How well do first-principles methods describe ScNiSi (Pnma)?

Volume: calculated: r2SCAN+rVV10 14.62 Å³/atom; PET-OMat-S (machine-learned potential) 14.9 Å³/atom; the RPA on the volume (on r2SCAN's orbitals) 14.9 Å³/atom; r2SCAN meta-GGA 14.72 Å³/atom; DFT (PBE) 14.96 Å³/atom | expt.: 14.81 Å³/atom (diffraction)